Crystal  Space group  observed  Theory  Volume [Å³/atom]
FeMgNaAs<sub>2</sub>  P3m1  -  r2SCAN  22
OsTiP  P-62m  -  r2SCAN  14
α-chromium sesquioxide  -  volume 9.64 Å³/atom (diffraction)  r2SCAN  10
Co5Si2  R-3m  -  r2SCAN  11
Sr<sub>2</sub>BaSiO<sub>5</sub>  I4/mcm  -  r2SCAN  15
SnZnNiMn<sub>6</sub>  P3m1  -  r2SCAN  15
MoAlK<sub>6</sub>O<sub>4</sub>F<sub>7</sub>  P3m1  -  r2SCAN  17
Sr2CoO3  P42/mcm  -  r2SCAN  16
Co<sub>13</sub>Mn<sub>2</sub>La<sub>2</sub>Br<sub>2</sub>  P321  -  r2SCAN  17
ZnSr<sub>2</sub>O<sub>3</sub>  P4<sub>2</sub>/mcm  -  r2SCAN  17
Mn2Co13Be3Si2  I4/mmm  -  r2SCAN  10
AlPO4  I-4  volume 12.94 Å³/atom (diffraction)  r2SCAN  15
CsCl-type BeCo  -  volume 8.85 Å³/atom (diffraction)  r2SCAN  9
MnLaSbO  P4/nmm  -  r2SCAN+rVV10  21
Co<sub>3</sub>Be<sub>4</sub>S<sub>7</sub>  C2  -  r2SCAN  16
Co<sub>2</sub>NiZn<sub>2</sub>Se<sub>5</sub>  P-4m2  -  r2SCAN  21
chromous oxide (CrO)  P4<sub>2</sub>/mmc  -  r2SCAN  12
BaZnC<sub>2</sub>O<sub>6</sub>  R-3c  -  r2SCAN  12
MnTa2O6  P42/mnm  MnTa2O6 (Pbcn): volume 11.71 Å³/atom (diffraction)  r2SCAN  12